At the DFT-PBE level, orthorhombic Ga3PAs2 (Imm2, orthorhombic) shows a cell parameter a of 4.006 Å, a b of 12.02 Å, a lattice constant c of 5.663 Å, a density of 4.751 g/cm³ and a ⟨dNN⟩ of 2.421 Å.

According to DFT-PBEsol, trigonal ruthenium cobalt silicide (RuCo2Si6) (P-3m1, trigonal) (uniaxial [0001] strain of +1.5%) has a cell parameter a of 3.751 Å, a lattice constant c of 9.799 Å, a density of 5.387 g/cm³, a ⟨dNN⟩ of 2.295 Å, a shortest Ru–X distance (X in the first shell) of 2.428 Å and a distance from Ru to its farthest first-shell neighbor of 2.541 Å.

At the PBE+U level, orthorhombic Ni2CrP2O9 (Iba2, orthorhombic) shows a cell parameter a of 9.048 Å, a b of 9.051 Å and a lattice constant c of 8.765 Å.

At the DFT-PBE level, W3Mo4 (Fmmm) (+0.8% biaxial strain in the (001) plane) shows a cell parameter a of 3.198 Å, a b of 4.525 Å, a lattice constant c of 31.17 Å, a density of 13.77 g/cm³, a ⟨dNN⟩ of 2.737 Å and a shortest W–X distance (X in the first shell) of 2.743 Å.

At the DFT-PBE level, orthorhombic GeSi2O6 (C222, orthorhombic) (+0.75% equibiaxial strain in (001)) shows a cell parameter a of 5.201 Å, a b of 9.164 Å, a lattice constant c of 5.640 Å, a density of 2.777 g/cm³, a ⟨dNN⟩ of 1.638 Å and a shortest Ge–X distance (X in the first shell) of 1.746 Å.

According to DFT (r2SCAN), orthorhombic ThGa intermetallic (Pnma, orthorhombic) (uniaxial [001] strain of +1.5%) has a cell parameter a of 16.34 Å, a b of 4.113 Å, a lattice constant c of 6.163 Å, a density of 9.679 g/cm³, a ⟨dNN⟩ of 2.874 Å and a shortest Th–X distance (X in the first shell) of 3.124 Å. Experiment gives ThGa (Pnma) a = 16.346, b = 4.136, c = 6.053 Å (diffraction, on the paper's own axes).

According to DFT-PBEsol, orthorhombic Pt2GeSi (Pmc2_1, orthorhombic) has a cell parameter a of 3.658 Å, a b of 6.012 Å, a lattice constant c of 5.659 Å, a density of 13.10 g/cm³, a ⟨dNN⟩ of 2.435 Å and a shortest Ge–X distance (X in the first shell) of 2.494 Å.

According to PBE+D3(BJ), trigonal W3MoS6Se2 (P3m1, trigonal) has a cell parameter a of 3.183 Å, a lattice constant c of 24.55 Å, a density of 7.690 g/cm³ and a ⟨dNN⟩ of 2.428 Å.

According to DFT-PBE, YSc2N3 (P-3m1) (-0.8% uniaxial strain along [1-100]) has a cell parameter a of 3.272 Å, a lattice constant c of 8.063 Å, a density of 4.880 g/cm³, a ⟨dNN⟩ of 2.298 Å, a shortest Y–X distance (X in the first shell) of 2.380 Å and a distance from Y to its farthest first-shell neighbor of 2.388 Å.

At the DFT-PBE level, orthorhombic LaYNi10 intermetallic (Pmmm, orthorhombic) shows a cell parameter a of 3.963 Å, a b of 4.919 Å and a lattice constant c of 8.536 Å.

At the DFT (r2SCAN) level, tetragonal calcium indium silicide (CaIn2Si2) (P4mm, tetragonal) shows a cell parameter a of 4.387 Å, a lattice constant c of 7.238 Å, a density of 3.885 g/cm³, a ⟨dNN⟩ of 2.786 Å, a shortest Si–X distance (X in the first shell) of 2.693 Å and a distance from Si to its farthest first-shell neighbor of 3.214 Å.

At the DFT-PBEsol level, In2AuSb3 (Cm) (Imm2 order) shows a cell parameter a of 7.623 Å, a b of 13.92 Å, a lattice constant c of 4.595 Å, a density of 6.739 g/cm³ and a ⟨dNN⟩ of 2.708 Å.

At the DFT (r2SCAN) level, gamma-TaNO (+0.8% equibiaxial strain in (001)) shows a cell parameter a of 13.19 Å, a b of 3.895 Å, a lattice constant c of 6.709 Å, a density of 8.542 g/cm³, a ⟨dNN⟩ of 1.953 Å and a shortest O–X distance (X in the first shell) of 1.916 Å. As measured, TaNO (C2/m) has a = 12.931, b = 3.874, c = 6.698 Å (powder X-ray diffraction, on the paper's own axes).

At the DFT-PBEsol level, hexagonal titanium niobium nitride (TiNbN2) (P-6m2, hexagonal) shows a cell parameter a of 2.936 Å, a lattice constant c of 5.296 Å, a density of 7.088 g/cm³, a ⟨dNN⟩ of 2.143 Å, a shortest Nb–X distance (X in the first shell) of 2.166 Å and a distance from Nb to its farthest first-shell neighbor of 2.166 Å.

According to DFT (r2SCAN), trigonal hafnium zirconium vanadium nitride (HfZrVN3) (P3m1, trigonal) (remark: doubtful) has a cell parameter a of 3.155 Å, a lattice constant c of 7.512 Å, a density of 9.297 g/cm³, a ⟨dNN⟩ of 2.180 Å, a shortest Zr–X distance (X in the first shell) of 2.228 Å and a distance from Zr to its farthest first-shell neighbor of 2.309 Å.

At the DFT-PBE level, cubic hafnium nickel boride (Hf2Ni21B6) (Fm-3m, cubic) shows a cell parameter a of 10.56 Å.

At the DFT-PBE level, Sr2ScS3F (I4mm) (at 1.5 GPa) shows a cell parameter a of 4.955 Å, a lattice constant c of 13.69 Å, a density of 3.314 g/cm³, a ⟨dNN⟩ of 2.434 Å, a shortest F–X distance (X in the first shell) of 2.199 Å and a distance from F to its farthest first-shell neighbor of 2.421 Å.

At the DFT-PBE level, orthorhombic lutetium iron germanide (LuFeGe) (Pnma, orthorhombic) shows a cell parameter a of 6.837 Å, a b of 4.142 Å and a lattice constant c of 7.269 Å.

According to DFT-PBEsol, rhombohedral BaTiO3 (R3m) has a cell parameter a of 5.649 Å, a lattice constant c of 6.945 Å, a density of 6.052 g/cm³, a ⟨dNN⟩ of 2.058 Å and a shortest distance between titanium and a neighbouring atom of 1.881 Å. Experiment gives it a = 5.654, c = 6.954 Å (diffraction). Experiment gives BaTiO3 (perovskite, P4mm) a density of 6.02 g/cm³.

At the DFT (r2SCAN) level, orthorhombic MgSnSiO5 (Amm2, orthorhombic) (uniaxial [001] strain of +2.4%) shows a cell parameter a of 9.805 Å, a b of 3.649 Å, a lattice constant c of 9.992 Å, a density of 4.665 g/cm³, a ⟨dNN⟩ of 1.873 Å and a shortest Si–X distance (X in the first shell) of 1.694 Å.

According to DFT (r2SCAN), orthorhombic gallium scandium nitride (GaSc5N6) (Amm2, orthorhombic) (-1% equibiaxial strain in (001)) has a cell parameter a of 4.452 Å, a b of 3.606 Å, a lattice constant c of 19.38 Å, a density of 4.041 g/cm³, a ⟨dNN⟩ of 2.094 Å and a shortest Sc–X distance (X in the first shell) of 2.067 Å.

According to PBE+D3(BJ), MoReS2Se2 (P-6m2) (+1% uniaxial strain along [1-100]) has a cell parameter a of 3.179 Å, a lattice constant c of 12.48 Å, a density of 7.708 g/cm³, a ⟨dNN⟩ of 2.468 Å, a shortest Mo–X distance (X in the first shell) of 2.404 Å and a distance from Mo to its farthest first-shell neighbor of 2.411 Å.

According to DFT-PBEsol, trigonal lutetium yttrium oxide (LuYO3) (P3m1, trigonal) (uniaxial [11-20] strain of +1%) has a cell parameter a of 3.584 Å, a lattice constant c of 5.736 Å, a density of 8.049 g/cm³, a ⟨dNN⟩ of 2.223 Å, a shortest Lu–X distance (X in the first shell) of 2.144 Å and an average Poisson strain of -0.424 %.

According to DFT-PBEsol, lithium niobite (LiNbO2) (+0.5% equibiaxial strain in (11-20)) has a cell parameter a of 2.901 Å, a lattice constant c of 10.44 Å, a density of 5.774 g/cm³, a ⟨dNN⟩ of 2.114 Å, a shortest Nb–X distance (X in the first shell) of 2.126 Å and a distance from Nb to its farthest first-shell neighbor of 2.132 Å. Measurements on unstrained LiNbO2 (hexagonal, P63/mmc) find a = 2.906, c = 10.447 Å (X-ray powder diffraction).